DFT results

At the PBEsol level, Y<sub>2</sub>TiCoO<sub>6</sub> (space group Fm-3m, cubic) shows a crystallographic density D<sub>x</sub> of 5.913 g/cm3, an avg. NN distance r<sub>NN</sub> of 2.031 Å, a cell length a of 7.533 Å and a mean distance d<sub>avg</sub> of the 12 nearest atoms from the Y site of 2.663 Å.
At the PBE+D3(BJ) level, As<sub>2</sub>Te<sub>3</sub> (space group C2/m, monoclinic) (under uniaxial strain of +1.6% in the [100] direction) shows an E<sub>strain</sub> of 1.002 meV/atom and a uniaxial stress σ (positive in tension) of 0.705 GPa.
According to PBE, Hf3Si3N8 (space group C2) has a calculated lowest direct bandgap of 1.841 eV.
At the PBE level, BaSr<sub>2</sub>Ru<sub>3</sub>O<sub>9</sub> (space group Cmmm, orthorhombic) ((100)-plane biaxial strain: -4.5%, cell clamped out of plane) (remark: doubtful) shows a highest spin moment of any atom of 0.915 μ_B.
According to PBE, Co<sub>3</sub>Pd (space group P-6m2, hexagonal) has an enthalpy of formation of 0.08 eV per atom.
According to HSE06@PBE, Tl2Na3Ag3Se4 (space group Cm) has a calculated lowest direct bandgap of 1.657 eV.
At the revTPSS level, Fe<sub>2</sub>Pt<sub>3</sub>Ni<sub>3</sub> (space group P4mm, tetragonal) shows an average DOS within approximately ±0.2 eV of the Fermi level of 0.803 states/eV per atom, a spin polarization near the Fermi level of -52.52 % and a highest spin moment of any atom of 3.098 μ_B.
According to MACE-MPA-0 (machine-learned potential), HfZr<sub>2</sub>NbO<sub>8</sub> (space group I-4, tetragonal) has a stiffness matrix element C11 of 387.3 GPa, a stiffness matrix element C12 of 132.9 GPa, a stiffness matrix element C13 of 98.06 GPa, a stiffness matrix element C33 of 322.5 GPa and a stiffness matrix element C44 of 11.99 GPa.
According to GW (G₀W₀@PBEsol), KNaO (space group F-43m) has a calculated lowest direct bandgap of 3.354 eV.
At the PBEsol level, GaAl<sub>3</sub>Sb<sub>2</sub>As<sub>2</sub> (space group R3m, rhombohedral) shows a stiffness matrix element C44 of 29.08 GPa, a Poisson's ratio (Voigt–Reuss–Hill average) of 0.273, an estimated Vickers hardness (empirical correlation) of 4.798 GPa, a polycrystalline longitudinal elastic wave velocity v<sub>l</sub> of 4.843 km s⁻¹, a polycrystalline shear wave velocity of 2.707 km s⁻¹ and a Debye temperature Θ<sub>D</sub> from the average sound velocity of 302.7 K.
At the PBEsol level, Ba<sub>2</sub>FeNbO<sub>6</sub> (space group P4/mmm, tetragonal) shows an average DOS within approximately ±0.2 eV of the Fermi level of 0.255 states/eV per atom, a spin polarization near the Fermi level of -43.55 %, a highest spin moment of any atom of 3.302 μ_B, a Voigt–Reuss–Hill shear modulus of 89.99 GPa, a Hill-averaged Young's modulus of 222.8 GPa and a stiffness matrix element C11 of 308.7 GPa.
At the rev-vdW-DF2 level, NbPI (space group P-6m2, hexagonal) (lattice parameters set to CrPI values) shows an average DOS within approximately ±0.2 eV of the Fermi level of 0.890 states/eV per atom.
At the HSE06 level, ordered W<sub>0.5</sub>Mo<sub>0.5</sub>Si<sub>2</sub> (space group P2, monoclinic) shows a calculated energy gap of 0.41 eV.
At the PBE level, fcc Al (-3.6% biaxial strain parallel to (110)) shows a crystallographic density D<sub>x</sub> of 2.795 g/cm3, an avg. NN distance r<sub>NN</sub> of 2.752 Å, a minimum first-shell coordination distance d<sub>min</sub> of Al of 2.752 Å, a longest center-to-vertex distance in the Al coordination polyhedron of 2.993 Å and a (110) out-of-plane strain of 4.818 %. In the lab, unstrained Al (fcc, Fm-3m) shows a density of 2.7 g/cm³.
According to PET-MAD-S 1.6 (machine-learned potential), HfWO<sub>5</sub> (space group I4mm, tetragonal) (remark: without LO-TO splitting) has a maximum zone-center phonon frequency (no LO-TO splitting) of 1036 cm⁻¹.
According to MACE-MPA-0 (machine-learned potential), HgSn<sub>3</sub>S<sub>4</sub> (space group R-3m, rhombohedral) has an enthalpy of formation of -0.31 eV per atom.
At the r²SCAN level, Li<sub>7</sub>VO<sub>6</sub> (space group R3, rhombohedral) (remark: doubtful: it includes the strain energy of another functional's geometry) shows an enthalpy of formation of -2.14 eV per atom.
At the LDA level, W<sub>3</sub>Co<sub>3</sub>SnGeSi<sub>2</sub> (space group Pm, monoclinic) (remark: doubtful: it includes the strain energy of another functional's geometry) shows an enthalpy of formation of -0.04 eV per atom.
According to WC, NiAgPt2 (space group R-3m) (on the lattice of NiAgCu2) has a net spin moment of 0.24 μB/atom.
At the PBEsol level, BiMn<sub>2</sub>SbO<sub>6</sub> (space group R3, rhombohedral) (+2.25% biaxial strain parallel to (0001)) shows a highest spin moment of any atom of 3.691 μ_B and a mean biaxial stress (tension positive) of 5.978 GPa.
According to PBEsol, YSc2Ga3N6 (space group C2) has a mean distance d<sub>avg</sub> of the 6 nearest atoms from the Ga site of 2.189 Å.
At the PBEsol level, La<sub>2</sub>MnHfO<sub>6</sub> (space group P4/mmm, tetragonal) (pressure: 6 GPa) shows a cell length a of 3.960 Å, a c lattice constant of 7.802 Å, a crystallographic density D<sub>x</sub> of 8.242 g/cm3, an avg. NN distance r<sub>NN</sub> of 2.078 Å, a minimum first-shell coordination distance d<sub>min</sub> of Hf of 1.980 Å and a longest center-to-vertex distance in the Hf coordination polyhedron of 2.020 Å.
According to LDA (VWN), ZrWMo2N4 (space group P2/m) has an average DOS within approximately ±0.2 eV of the Fermi level of 0.442 states/eV per atom.
At the PBEsol level, ZrTaNbVC<sub>4</sub> (space group R3m, rhombohedral) (+1% biaxial strain parallel to (0001)) shows a cell length a of 3.164 Å, a c lattice constant of 30.35 Å, a crystallographic density D<sub>x</sub> of 8.786 g/cm3, an avg. NN distance r<sub>NN</sub> of 2.200 Å, a minimum first-shell coordination distance d<sub>min</sub> of Zr of 2.283 Å and a longest center-to-vertex distance in the Zr coordination polyhedron of 2.308 Å.
According to PBEsol, LuYSc<sub>2</sub>O<sub>6</sub> (space group Imm2, orthorhombic) has an electron band mass of 0.58 m0.
At the PBEsol level, FePt<sub>2</sub>Ni (space group P4/mmm, tetragonal) (+2% strain along the [001] axis, no transverse cell relaxation) shows an average DOS within approximately ±0.2 eV of the Fermi level of 0.869 states/eV per atom, a mean Fermi speed of 3.439 10⁵ m/s, a spin polarization near the Fermi level of -54.45 %, a highest spin moment of any atom of 3.135 μ_B, an E<sub>strain</sub> of 4.846 meV/atom and a uniaxial stress σ (positive in tension) of 6.032 GPa.
At the MACE-MPA-0 (machine-learned potential) level, Li<sub>7</sub>SbO<sub>6</sub> (space group R3, rhombohedral) shows a volume of 9.6 Å^3/atom. Experimentally, it has a volume of 9.05 Å³/atom (diffraction).
According to MACE-MPA-0 (machine-learned potential), HfTi<sub>4</sub>Cr<sub>2</sub>N<sub>7</sub> (space group R3m, rhombohedral) has a volume of 9.7 Å^3/atom.
According to vdW-DF-cx, K3TaO8 (space group I-42m) has an enthalpy of formation of -1.68 eV per atom.
At the r2SCAN+D3(BJ) level, ordered Ge<sub>0.25</sub>Si<sub>0.75</sub>O<sub>2</sub> (space group P3, trigonal) shows a hole conductivity effective mass (directional harmonic mean) of 1.919 m0.
According to LDA, Ti2Cl3Br3 (space group Pm) (remark: doubtful: it includes the strain energy of another functional's geometry) has an enthalpy of formation of -1.70 eV per atom.
According to PBEsol, LaLuY2O6 (space group I-42m) has a volume of 14.4 Å^3/atom.